First-principles data

According to DFT (PBEsol), Sb₂O₅ (space group P2₁/c) has an a of 9.806 Å, a b lattice parameter of 4.870 Å, a lattice constant c of 7.229 Å, a ρ of 6.646 g/cm³, an average nearest-neighbor distance of 1.952 Å and a lattice angle β of the conventional cell of 110.5 degrees. Experimentally, Sb2O5 (C2/c) has a density of 6.7 g/cm³. At the PET-OMat-S (machine-learned potential) level, ordered Hf₀.₂₅Zr₀.₇₅O₂ (space group P4̄m2) shows a cell volume per atom of 11.5 A^3/atom. According to revPBE, ordered Hg₀.₅Zn₀.₅S₀.₅Te₀.₅ (space group P3m1) (ε_biax = -0.75% in the (0001) plane) has a strain energy per atom of 0.571 meV/atom and a half-trace of the in-plane stress tensor (compression negative) of -0.586 GPa. According to HSE06@PBE, LiBSiO₄ (space group I4̄) (same cell size and shape as LiBGeO₄) has a calculated energy band gap of 7.93 eV. According to r2SCAN meta-GGA, RuIrNi (space group P3m1) has a D(E) averaged from about 0.2 eV below to about 0.2 eV above E_F of 1.150 states/eV per atom, an average Fermi velocity of 4.227 10⁵ m/s and a degree of spin polarisation around E_F of -19.59 %. At the DFT (PBE) level, CsCl-type LiAu shows an enthalpy of formation of -0.54 eV per atom. At the DFT (PBE) level, Ga₂AlN₂Sb (space group P3m1) (remark: without LO-TO splitting) shows an ω_max(Γ) of 633 1/cm. According to MACE-MPA-0 (machine-learned potential), δ-WN (space group P6̄m2) has a cell volume per atom of 9.8 A^3/atom. Experiment gives it a volume of 10.23 Å³/atom (diffraction). At the DFT (PBE) level, cubic perovskite SrCoO3 (space group Pm-3m) shows a D(E) averaged from about 0.2 eV below to about 0.2 eV above E_F of 0.669 states/eV per atom, a degree of spin polarisation around E_F of -75.17 % and a max. atomic spin moment m_s of 1.835 μ_B. Measurements on SrCoO3 (Pm-3m) find an ordered moment of 2.5 μB (cubic perovskite, single crystal, for Co, high-pressure synthesis). According to PET-OMat-S (machine-learned potential), ordered In₀.₅Ga₀.₂₅Al₀.₂₅P₀.₅As₀.₅ (space group Cm) has an enthalpy of formation of -0.32 eV per atom. At the DFT (PBE) level, TaTiO4 (space group Cmmm) shows a longest Ta bond length in the first coordination shell of 2.033 Å. At the PET-OMat-S (machine-learned potential) level, ordered Li₂Si₀.₅Ge₀.₅O₃ (space group Cm) (+2.4% [001] uniaxial strain, lateral dimensions fixed) shows a strain energy per atom of 2.600 meV/atom and a uniaxial normal stress (compression negative) of 3.253 GPa. According to RPBE, HfSiO₄ (space group F4̄3m) (remark: doubtful) has a hole effective mass (harmonic mean over directions) of 1.966 m_e. At the MS2 level, the Ag-Cu-Sn compound AgCuSn₂ (space group P3̄m1) shows a D(E) averaged from about 0.4 eV below to about 0.4 eV above E_F of 0.330 states/eV per atom. At the DFT (PBE) level, ordered Ge₀.₂₅Si₀.₇₅O₂ (space group P2/m) (ε_biax = +1% in the (001) plane) shows a longest Si bond length in the first coordination shell of 1.836 Å and a (001) out-of-plane strain of -0.911 %. At the PW91 level, GaB3N2Sb2 (space group Pmm2) shows a D(E) averaged from about 0.2 eV below to about 0.2 eV above E_F of 0.107 states/eV per atom. According to rev-vdW-DF2, the Cu-Al compound CuAl₂ (space group I4/mmm) (ε_biax = -1.2% in the (001) plane) has a D(E) averaged from about 0.2 eV below to about 0.2 eV above E_F of 0.342 states/eV per atom and an average Fermi velocity of 11.49 10⁵ m/s. At the DFT (PBEsol) level, ordered Nb₀.₅Ta₀.₅Al₅ (space group P312) shows an enthalpy of formation of -0.18 eV per atom. At the PBE+D3(BJ) level, AuAlO₂ (gold aluminum oxide) (space group P4/mmm) shows an average Fermi velocity of 2.192 10⁵ m/s. According to PET-OMat-S (machine-learned potential), L10 MgIn (ε_biax = +1% in the (110) plane) (remark: doubtful: it relaxed to a cell whose proportions differ from the given one's by over 8%) has a lowest optical phonon frequency at Γ (imaginary shown as negative) of 127.0 1/cm. According to r2SCAN meta-GGA, SiO2 (space group I4/mmm) (+1% biaxial strain in the (001) plane) has a (001) out-of-plane strain of -0.903 %. At the GFN1-xTB (tight binding) level, NbWSe₄ (niobium tungsten selenide) (space group P6̄m2) shows a D(E) averaged from about 0.2 eV below to about 0.2 eV above E_F of 0.778 states/eV per atom. According to HSE06@PBE, MoSeS (space group P-3m1) (+1.6% biaxial strain in the (0001) plane, other dimensions held) has a calculated energy band gap of 0.75 eV. Experiment gives MoSeS (P3m1) an optical gap of 1.68 eV (film, 1 layer, photoluminescence). At the r2SCAN meta-GGA level, ThAu2Al2 (space group P4/nmm) (-0.75% biaxial strain in the (110) plane) (remark: without LO-TO splitting) shows an ω_max(Γ) of 343 1/cm.